{"compound": "Ce4Pt3AuIn2", "space_group": "#38", "method": "PET-OMat-S (machine-learned potential)", "E_form [eV atom⁻¹]": -0.94}
{"compound": "TaRu2Al5", "space_group": "#139", "method": "HSE06", "remark": "without LO-TO splitting", "ω_max(Γ) [cm-1]": 398}
{"compound": "lithium disulfide (LiS)", "space_group": "#194", "system": "under biaxial strain of +1.5% in the (0001) plane", "method": "HSE06", "average volume per atom [A^3/atom]": 16.7}
{"compound": "tin selenide (SnSe)", "space_group": "#11", "system": "uniaxial strain ∥ [100]: -1%", "method": "HSE06", "m_e* [m₀]": 0.22}
{"compound": "C5H4N2O3Se2", "space_group": "P-1", "system": "on the lattice of C5H4N2O3S2", "method": "rVV10", "remark": "doubtful", "directionally averaged hole effective mass (harmonic mean) [m₀]": 2.210}
{"compound": "V2Sn3S6Se4", "space_group": "P3m1", "system": "+2% uniaxial strain along [11-20]", "method": "r²SCAN+D3(BJ)", "average volume per atom [A^3/atom]": 22.4}
{"compound": "Hf2SnS4Se2", "space_group": "P3m1", "system": "at 0.5 GPa", "method": "HSE12s", "theoretical min. direct gap [eV]": 2.102}
{"compound": "TiVCrN3", "space_group": "#156", "method": "PBEsol", "remark": "doubtful", "magnetic moment per atom [μ_B/atom]": 0.38}
{"compound": "Co3Au3Sn2", "space_group": "#6", "system": "uniaxial strain ∥ [010]: -1%", "method": "HSE06", "magnetic moment per atom [μ_B/atom]": 0.00}
{"compound": "Rb2SnH5F", "space_group": "#107", "method": "optPBE-vdW", "onset of the high-absorption region (α ≥ 10/μm) [eV]": 4.606, "optical reflectivity at a wavelength of 589 nm [%]": 8.132, "n at 589 nm": 1.798, "extinction coefficient at 589 nm": 0.000, "n at 193 nm": 2.022, "extinction coefficient at 193 nm": 1.228}
{"compound": "CH2N4", "space_group": "#1", "method": "r²SCAN+D3(BJ)", "theoretical min. direct gap [eV]": 5.657}
{"compound": "YCdAsO", "space_group": "#129", "method": "HSE06", "E_form [eV atom⁻¹]": -1.88}
{"compound": "MgHg5S2Te4", "space_group": "#156", "method": "PBEsol+D3", "E_form [eV atom⁻¹]": -0.28}
{"compound": "MgSnSe2", "space_group": "#129", "method": "N12-SX", "remark": "doubtful", "onset of the high-absorption region (α ≥ 10/μm) [eV]": 1.067, "extinction coefficient at 589 nm": 2.103}
{"compound": "ScBiS", "space_group": "#129", "method": "r²SCAN", "crystallographic density D_x [g/cm3]": 6.683, "average nearest-neighbour interatomic distance [Å]": 2.643, "unit-cell parameter a [Å]": 4.148, "cell length c [Å]": 8.260, "average nearest-neighbor distance at the 4-coordinate Bi site [Å]": 2.933}
{"compound": "hafnium diselenide (HfSe2)", "space_group": "#166", "method": "HSE06+D3(BJ)", "theoretical min. direct gap [eV]": 2.194, "measured": "HfSe2 (1T, P-3m1): smallest direct gap 2.02 eV (reflectivity)"}
{"compound": "C10H6Br2AgI4N2", "space_group": "P-1", "method": "PBEsol+D3(BJ)", "remark": "doubtful: a missing or small moment may come from starting with too little spin, or none", "N(E) within ~0.4 eV of E_F [states/eV per atom]": 0.114}
{"compound": "gamma-Si3N4", "space_group": "Fd-3m", "system": "+1.5% biaxial strain in the (111) plane", "method": "DD-RSH-CAM", "onset of the high-absorption region (α ≥ 10/μm) [eV]": 7.582, "optical reflectivity at a wavelength of 589 nm [%]": 13.00, "n at 589 nm": 2.127, "extinction coefficient at 589 nm": 0.000, "n at 193 nm": 2.467, "extinction coefficient at 193 nm": 0.021, "measured": "unstrained Si3N4 (amorphous): refractive index 2.05 (298 K)"}
{"compound": "In2P2SnO8", "space_group": "#147", "method": "LDA", "theoretical bandgap [eV]": 3.03}
{"compound": "CdMg7S6Se2", "space_group": "P3m1", "method": "PBEsol", "m_e* [m₀]": 0.26}
{"compound": "WCu2Zn", "space_group": "#123", "method": "PBEsol", "crystallographic density D_x [g/cm3]": 12.14, "average nearest-neighbour interatomic distance [Å]": 2.573, "unit-cell parameter a [Å]": 2.686, "cell length c [Å]": 7.135, "average nearest-neighbor distance at the 12-coordinate Cu site [Å]": 2.633}
{"compound": "Hg2ZnSe2Te", "space_group": "#119", "method": "HSE06", "theoretical bandgap [eV]": 0.35}
{"compound": "CoFeAs", "space_group": "#216", "method": "MS-B86bl", "average volume per atom [A^3/atom]": 13.0}
{"compound": "SnGe5SeTe5", "space_group": "#8", "system": "uniaxial strain ∥ [001]: +1.5%", "method": "mBJ", "theoretical bandgap [eV]": 0.62}
{"compound": "Sc2CoVO6", "space_group": "#146", "method": "HSE06", "remark": "doubtful", "largest atomic spin magnetic moment [μ_B]": 2.694}
{"compound": "KRhSe2", "space_group": "#166", "method": "PET-OMat-S (machine-learned potential)", "average volume per atom [A^3/atom]": 23.4}
{"compound": "Ag2Al", "space_group": "Cmcm", "method": "r²SCAN", "E_form [eV atom⁻¹]": -0.05}
{"compound": "ZrTaSn2S8", "space_group": "P2/m", "system": "+2.4% biaxial strain in the (100) plane", "method": "r²SCAN+D3(BJ)", "longest Ta–neighbour distance in the first coordination sphere [Å]": 2.505, "lattice strain perpendicular to the (100) planes [%]": -2.261}
{"compound": "magnesium orthotitanate (Mg2TiO4)", "space_group": "#74", "system": "at 8 gigapascals", "method": "GAM", "theoretical min. direct gap [eV]": 3.368}
{"compound": "Rb2AgBiBr6", "space_group": "#225", "system": "uniaxial strain ∥ [111]: +1%", "method": "r²SCAN", "theoretical min. direct gap [eV]": 2.698}
{"compound": "Ti3TaMg2C2", "space_group": "P3m1", "method": "HISS+SOC", "N(E) within ~0.2 eV of E_F [states/eV per atom]": 0.462}
{"compound": "K2CaPbCl6", "space_group": "#225", "method": "r²SCAN", "onset of the high-absorption region (α ≥ 10/μm) [eV]": 5.011, "optical reflectivity at a wavelength of 589 nm [%]": 7.457, "n at 589 nm": 1.751, "extinction coefficient at 589 nm": 0.000, "n at 193 nm": 1.951, "extinction coefficient at 193 nm": 0.637}